First-principles data

HgBe₂S₂Se in No. 160
functional: HISS+SOC
calculated smallest direct gap: 1.577 eV
hole mass (harmonic mean over directions): 0.418 m_e
shear modulus (Hill average): 40.21 GPa
Young's modulus (Hill average): 102.8 GPa
elastic constant C11: 116.3 GPa
elastic constant C12: 46.35 GPa

Mo₃S₂SeTe₃ in No. 8, at a pressure of 2 GPa
functional: HSE06+D3(BJ)
calculated smallest direct gap: 1.538 eV

β-PbO₂ in No. 136, +1.5% strain along the [100] axis, no transverse cell relaxation
functional: r2SCAN+rVV10
calculated band gap: 0.00 eV
experiment: unstrained PbO2 (β, P42/mnm): optical gap = 1.7 eV

ZrSi2 in P6422
functional: HISS+SOC
volume: 16.3 Å³ per atom
experiment: ZrSi2 (Cmcm): volume = 16.71 Å³/atom (diffraction)

ordered Ga₀.₂₅Al₀.₇₅N in No. 156
functional: vdW-DF3-opt2
volume: 10.8 Å³ per atom

WNbAs₂P₂ in No. 8
functional: LDA
density of states within about 0.2 eV of the Fermi level: 0.444 states/eV per atom

Sr₂IrRuFe₂Si₄ in No. 21
functional: LDA
density of states within about 0.2 eV of the Fermi level: 0.779 states/eV per atom
spin polarisation near the Fermi level: -26.86 %
largest spin moment on one atom: 0.573 μB

tetragonal SrRuO₃ in No. 140, uniaxial [001] strain of +1%
functional: r2SCAN+SOC
calculated band gap: 0.00 eV
experiment: unstrained SrRuO3 (phase not stated): band gap = 0 eV (metallic, no gap)